ordered Si₀.₅Ge₀.₅ in #186, (0001)-plane biaxial strain: -3%; DFT (PBEsol); a: 3.802 Å; lattice parameter c: 13.03 Å; volumetric mass density: 4.100 g cm⁻³; mean NN distance: 2.357 Å; distance from silicon to the closest atom in its first coordination shell: 2.334 Å; longest Si–neighbour distance in the first coordination sphere: 2.410 Å
Pb3BrI5 in P3m1; DFT-LDA; directionally averaged hole effective mass (harmonic mean): 0.743 m₀; modulus of rigidity (Hill average): 7.10 GPa; E_Hill: 18.68 GPa; second-order elastic constant C11: 28.13 GPa; second-order elastic constant C12: 12.42 GPa
TiVS₄ in #164, (0001)-plane biaxial strain: -1.6%; DFT-LDA; density of states N(E) averaged over approximately E_F ± 0.2 eV: 0.527 states/eV per atom; spin polarization ratio near the Fermi energy: 4.37 %; maximum spin magnetic moment on a single atom: 0.331 μ_B
FeCoPd in #44; revTPSS; magnetic moment: 1.6 μB per atom
ordered Ba₀.₅Sr₀.₅Ti₀.₅Zr₀.₅O₃ in #216, (001)-plane biaxial strain: -2.4%; r2SCAN meta-GGA; electron effective mass: 0.61 m₀
Hf₂ZrCr₂N₅ in #160; DFT (PBEsol); density of states N(E) averaged over approximately E_F ± 0.2 eV: 0.316 states/eV per atom; spin polarization ratio near the Fermi energy: -9.06 %; maximum spin magnetic moment on a single atom: 2.387 μ_B
WGeSi₂O₈ in #12; LDA (VWN); computed band gap: 0.0 eV
LaLuO₃ (lanthanum lutetium oxide) in #156; DFT (PBE); volume: 15 Å^3/atom
rock-salt TaC in Fm-3m; WC; density of states N(E) averaged over approximately E_F ± 0.2 eV: 0.317 states/eV per atom; mean magnitude of the group velocity on the Fermi surface: 9.525 10⁵ m/s
ordered W₀.₅Mo₀.₅S₁.₇₅Se₀.₂₅ in #8, (100)-plane biaxial strain: +2.4%; GFN1-xTB (tight binding); electron effective mass: 0.77 m₀
MnCo7 in P4/mmm, +4.5% uniaxial strain along [100]; MEAM (force field); E_strain: 10.95 meV/atom; uniaxial stress (tension positive): 7.115 GPa
CrMoO₆ in #11, (001)-plane biaxial strain: -0.75%; rev-vdW-DF2; computed band gap: 1.3 eV
2H-WSe2 in P63/mmc, -0.75% biaxial strain in the (0001) plane; PET-MAD-S 1.6+D3(BJ) (machine-learned potential) (remark: without LO-TO splitting); highest-frequency Γ mode without LO–TO splitting: 315 cm^-1; vs lab value: unstrained WSe2 (P63/mmc): highest zone-centre phonon 310 cm⁻¹ (resonant Raman scattering)
wurtzite cadmium telluride in #186; PET-OMAD-S (machine-learned potential); second-order elastic constant C44: 11.59 GPa; Hill-averaged Poisson ratio: 0.354; v_L (polycrystal): 3.156 km/s; polycrystalline shear wave velocity: 1.499 km/s; Θ_D (elastic): 154.5 K; vs lab value: CdTe (F-43m): Poisson's ratio 0.4; CdTe (cubic, F-43m): Debye temperature 160 K; CdTe (zincblende, F-43m): longitudinal speed of sound 3.4 km/s (300 K), transverse speed of sound 1.7 km/s (300 K)
LiCl (lithium chloride) in #186, (0001)-plane biaxial strain: -2.4%; DFT (PBEsol) (remark: without LO-TO splitting); highest-frequency Γ mode without LO–TO splitting: 400 cm^-1; vs lab value: LiCl (Fm-3m): highest zone-centre phonon 201 cm⁻¹ (film, far-infrared transmission)
PtPdNi₂Ge₄ in #6, uniaxially strained by -0.75% along [010]; PET-OMat-S (machine-learned potential); volume: 15 Å^3/atom
CdCl2, sheet; r2SCAN meta-GGA; formation energy per atom: -1.3 eV per atom
cubic perovskite sodium tantalate, (001)-plane biaxial strain: +3%; DFT (PBEsol) (remark: doubtful); electron effective mass: 0.40 m₀
ordered Ba₀.₅Ca₀.₅HfO₃ in #123; HSE06@PBE; computed band gap: 5.5 eV
InS (indium monosulfide) in #58; r2SCAN meta-GGA; a: 4.707 Å; b-axis length: 10.66 Å; lattice parameter c: 3.963 Å; volumetric mass density: 4.907 g cm⁻³; mean NN distance: 2.525 Å; shortest distance between indium and a neighbouring atom: 2.525 Å; vs lab value: a = 4.443, b = 10.642, c = 3.94 Å (diffraction, on the paper's own axes), density 5.18 g/cm³
InGa2AlAs4 in Cm; DFT-LDA; volume: 23 Å^3/atom
GaB₃N₂P₂ in #38, under 4.5 GPa pressure; r2SCAN meta-GGA; computed band gap: 0.0 eV
CSi₃ in #115; DFT (PBEsol); density of states N(E) averaged over approximately E_F ± 0.2 eV: 0.150 states/eV per atom
chalcopyrite cadmium silicon phosphide; HSE06@PBE; computed lowest direct bandgap: 1.998 eV; vs lab value: smallest direct gap 2.75 eV (chalcopyrite, 300 K, electroreflectance)
Heusler Ni₂MnSn in #225, (111)-plane biaxial strain: -1.6%; DFT (PBEsol); a: 5.922 Å; volumetric mass density: 9.313 g cm⁻³; mean NN distance: 2.544 Å; distance from tin to the closest atom in its first coordination shell: 2.556 Å; longest Sn–neighbour distance in the first coordination sphere: 2.591 Å; lattice strain Δd/d_0 of the (111) planes: 1.289 %; vs lab value: unstrained Ni2MnSn (L2_1 (Heusler), Fm-3m): a = 6.048 Å
Ti₂CuAl in #65, uniaxially strained by +3.6% along [100]; EAM (force field); E_strain: 3.929 meV/atom; uniaxial stress (tension positive): 1.605 GPa
ordered Zn₂Sn₀.₅Si₀.₅O₄ in #216, +3.6% shear, axes [110] and [001]; DFT (PBEsol); computed band gap: 1.3 eV
TiSi (titanium monosilicide) in #65; DFT (PBEsol); density of states N(E) averaged over approximately E_F ± 0.2 eV: 0.568 states/eV per atom
BaIn2Al2 in Imm2; PBE+D3 (remark: doubtful: it includes the strain energy of another functional's geometry); formation energy per atom: -0.3 eV per atom
Sn₂Si₆C₇Ge in #156, (0001)-plane biaxial strain: -1%; DFT (PBEsol); a: 3.224 Å; lattice parameter c: 22.77 Å; volumetric mass density: 4.556 g cm⁻³; mean NN distance: 1.943 Å; distance from silicon to the closest atom in its first coordination shell: 1.846 Å; longest Si–neighbour distance in the first coordination sphere: 1.960 Å
Ba₂MnB₂O₆ in #166; PBE+U; volume: 13 Å^3/atom
GaSe (gallium selenide), ultrathin sheet, cell parameters taken from GaTe; PBE+D3(BJ); CBM depth below vacuum: 4.4 eV